Calculated properties

r2SCAN meta-GGA predicts that Li2HgS2 in I4/mmm has a computed E$_{gap}$ of 1.21 eV. r2SCAN meta-GGA predicts that the Ta-Nb-Mo compound Ta$_3$NbMo$_2$ in P4/mmm has a ρ$_{ph}$(300 K) in the ab plane of 11.72 uOhm cm, a phonon-limited resistivity along the c axis at 300 K of 21.00 uOhm cm, an electron-phonon mass enhancement parameter λ of 0.641 and an electronic mean free path at T = 300 K of 5.734 nm. SevenNet-0 (machine-learned potential) gives RbCs$_2$TeF in P4/mmm a ΔH$_f$ of -1.63 eV atom⁻¹. r2SCAN meta-GGA gives Ag$_2$GeS$_3$ in Cc ((010) biaxial strain, ε = +0.5%) a cell volume per atom of 22.3 Å3/atom. When unstrained Ag2GeS3 (Cmc21) is measured, the volume is 22.06 Å³/atom (diffraction). DFT (PBEsol) gives strontium bromide (SrBr$_2$) in P4$_2$/mnm a computed lowest direct bandgap of 4.364 eV. r2SCAN meta-GGA gives the Hf-Ta-Nb-Ir compound HfTaNbIr in F$\bar{4}$3m an electron-phonon mass enhancement parameter λ of 0.460 and an electronic mean free path at T = 300 K of 5.150 nm. PET-OMat-S (machine-learned potential) predicts that the Ru-Pt-Ga compound Ru$_2$PtGa$_4$ in I4/mmm has an isotropic shear modulus μ (Hill approximation) of 57.16 GPa, a Hill Young's modulus E$_H$ of 152.0 GPa, an elastic constant C$_{11}$ of 208.8 GPa, an elastic constant C$_{12}$ of 116.4 GPa, an elastic constant C$_{13}$ of 119.9 GPa and an elastic constant C$_{33}$ of 210.8 GPa. MACE-MPA-0 (machine-learned potential) predicts that zirconium tantalum niobium nitride (ZrTaNb$_2$N$_4$) in P3m1 has a lowest zone-center optical phonon frequency (negative if imaginary) of 102.0 cm-1. BEEF-vdW gives sodium silver telluride (NaAgTe) in P4/nmm a lowest zone-center optical phonon frequency (negative if imaginary) of 33.72 cm-1. r2SCAN+D3(BJ) predicts that MgZnS2 in I-42d (at 2 GPa) has a computed lowest direct bandgap of 3.531 eV. DFT-LDA gives tialite (Al$_2$TiO$_5$) (ε_[001] = +2%, uniaxial) a computed lowest direct bandgap of 3.245 eV. HSE06+D3 gives bismuth fluoride (BiF$_3$) in Cmcm a cell length a of 3.804 Å, a b-axis lattice constant of 7.934 Å, a c-axis lattice parameter of 7.255 Å, a density of 8.068 g/cm^3 and an average nearest-neighbour interatomic distance of 2.292 Å. Experimentally, BiF3 (phase not stated) has a density of 8.3 g/cm³. r2SCAN+rVV10 gives AlB2-type TaB$_2$ a DOS within ~0.4 eV of E$_F$ of 0.318 states/eV per atom. WC+SOC gives TiNbAl2 in Fm-3m (remark: doubtful) a DOS within ~0.2 eV of E$_F$ of 1.002 states/eV per atom. rVV10 predicts that GeSnS3Se in Pm has an isotropic shear modulus μ (Hill approximation) of 19.87 GPa, a Hill Young's modulus E$_H$ of 50.75 GPa and a VRH Poisson's ratio of 0.277. PET-OMat-S (machine-learned potential) predicts that Mg$_2$Cd$_2$S$_3$Se in P3m1 (remark: without LO-TO splitting) has a maximum zone-center phonon frequency (no LO-TO splitting) of 352 cm-1. rev-vdW-DF2 gives zinc indium gallium telluride (ZnInGaTe$_4$) in I$\bar{4}$ a cell volume per atom of 32.8 Å3/atom. r2SCAN+D3(BJ) predicts that francium silver copper selenide (FrAgCu$_2$Se$_2$) in C2/m has a static dielectric constant of 6.5. mBEEF predicts that the Mg-Co-Cu compound Mg$_3$Co$_2$Cu in Cmmm has a computed E$_{gap}$ of 0.00 eV. PET-OMat-S+D3(BJ) (machine-learned potential) gives Cu$_2$MnSiSe$_4$ in I$\bar{4}$2m a ΔH$_f$ of -0.31 eV atom⁻¹. r2SCAN meta-GGA gives platinum silicide (Pt$_3$Si) in Pm$\bar{3}$m (remark: without LO-TO splitting) a maximum zone-center phonon frequency (no LO-TO splitting) of 196 cm-1. optB88-vdW gives the Ag-Sn compound Ag$_5$Sn in P$\bar{6}$2m (remark: doubtful: it includes the strain energy of another functional's geometry) a ΔH$_f$ of 0.00 eV atom⁻¹. WC gives CsAg2F3 in Immm a cell volume per atom of 17.9 Å3/atom. MACE-MPA-0 (machine-learned potential) predicts that In4Si3GeO14 in Pm has a cell volume per atom of 12.5 Å3/atom.